PBEsol predicts that dilithium cyanamide (space group I4/mmm) has a lattice constant a of 3.659 angstrom, a unit-cell edge length c of 8.698 angstrom, a mass per unit volume of 1.537 g cm⁻³, a nearest-neighbor distance averaged over all atoms of 1.564 angstrom and an avg. NN distance (N) of 1.235 angstrom. In experiments on Li2CN2 (I4/mmm), a = 3.687, c = 8.668 Å (diffraction) and the density is 1.51 g/cm³ (tetragonal).
PBE predicts that Ag on the Ti site (site 2 of 3) in ordered Zr0.25Ti0.75Si (space group Pm) (sublattice concentration 1/12) has a lattice constant a of 5.123 angstrom, a cell parameter along the b axis of 3.692 angstrom, a unit-cell edge length c of 6.704 angstrom, a ⟨d⟩ from the doped site to its 7 NNs of 2.719 angstrom and a relative change in volume per atom of 1.011 %.
LDA gives Pb on the Ta site in TaNb2C3 (tantalum niobium carbide) (space group Immm) (biaxial ε∥ = +2% in (001) ({110} in cubic indices), 1/5 substitution) a lattice constant a of 3.190 angstrom, a cell parameter along the b axis of 4.510 angstrom, a unit-cell edge length c of 9.389 angstrom, a ⟨d⟩ from the doped site to its 6 NNs of 2.340 angstrom and a relative change in volume per atom of 1.231 %.
PBE gives intermetallic Fe3Co5Pt2 (space group P4/mmm) a lattice constant a of 2.801 angstrom and a unit-cell edge length c of 15.68 angstrom.